Computed values

Compound  Space group  Case  Theory  Remark  Result  observed
rhombohedral ordered ScGa0.5Al0.5O3  R3, #146  -  r2SCAN+rVV10  doubtful: it includes the strain energy of another functional's geometry  enthalpy of mixing ΔH_mix from the R3 end members Sc3AlO6 and Ga3AlO6 8.010 meV per atom  -
monoclinic ordered W0.5Mo0.5S0.5Se1.5  Cm, #8  -  r2SCAN+D3(BJ)  -  average volume per atom 20 Å^3/atom  -
Cu2InAlO4  P-6m2  Si substituting for Al, 16.7% Si  MS2  -  calculated highest occupied to lowest unoccupied eigenvalue gap 0.000 eV  -
Ni  Fm-3m  (111) surface, 6.1 Å film  DFT-PBE  doubtful  magnetic moment per atom 0.7 μB per atom  -
antifluorite K2O  -  chlorine atom occupying an oxygen lattice site (ClO), 1/8 substitution  DFT-r2SCAN  doubtful  total spin moment m_s of the cell 0.099 μ_B; maximum spin magnetic moment on a single atom 0.001 μ_B  -
tetragonal RuNiGe2 (ruthenium nickel germanide)  P4/mmm, #123  -  DFT-PBEsol  -  calculated bandgap energy 0.0 eV  -
Cd3SeTe2  Pm  neutral Cd vacancy (site 6 of 6), 24-atom cell, from the pure elements  DFT-r2SCAN  doubtful: it includes the strain energy of another functional's geometry  defect formation enthalpy ΔH_f 2.9 eV  -
tetragonal Pt5SbSi  P4/mmm, #123  iridium atom occupying a platinum lattice site (IrPt) (11-fold site), with 20% iridium  DFT-PBE  -  N(E) within ~0.4 eV of E_F 0.277 states/eV per atom  -
orthorhombic Ca2Ge  -  (010) facet, film thickness 9.6 Å  DFT-HSE06  -  calculated minimum direct energy gap 0.403 eV  -
graphite (C)  P6_3/mmc, #194  -  DFT (LDA)  doubtful: the pseudopotential, basis or grid may have caused an error  average volume per atom 8 Å^3/atom  volume = 8.82 Å³/atom (diffraction)
orthorhombic WTi2VO8 (tungsten titanium vanadium oxide)  Cmm2, #35  neutral oxygen-site vacancy (v_{O}) (site 1 of 4), simulation box of 24 atoms  DFT (LDA)  -  N(E) within ~0.4 eV of E_F 0.492 states/eV per atom; spin polarization around the Fermi energy 24.24 %; total spin moment m_s of the cell 5.071 μ_B; maximum spin magnetic moment on a single atom 1.788 μ_B  -
BiSbSe2Te  P2/m  -  PET-OMat-S+D3(BJ) (machine-learned potential)  -  lowest zone-center optical phonon frequency (negative if imaginary) 36.70 cm^-1  -
orthorhombic Hf2TiWSi8 (hafnium titanium tungsten silicide)  C222, #21  -  DFT-PBE  -  cell parameter a 8.433 Å; b 8.725 Å; lattice constant c 4.892 Å  -
monoclinic Ge2Si5  Cm, #8  neutral germanium-site vacancy (VGe) (site 3 of 4), 42-atom supercell, Si-rich conditions  SCAN  doubtful: it includes the strain energy of another functional's geometry  defect formation enthalpy ΔH_f 3.8 eV  -
Ti3IrSi4  Pm  neutral Ti vacancy (site 2 of 3), 32-atom cell, from the pure elements  DFT-PBEsol  -  defect formation enthalpy ΔH_f 1.6 eV  -
tetragonal ordered Hf0.25Ti0.25Zr0.5O2  I-42m, #121  neutral oxygen self-interstitial (O_{i}), 24-site supercell, all Δμ = 0 relative to the elemental phases  LAK  doubtful: it includes the strain energy of another functional's geometry  defect formation enthalpy ΔH_f 2.3 eV  -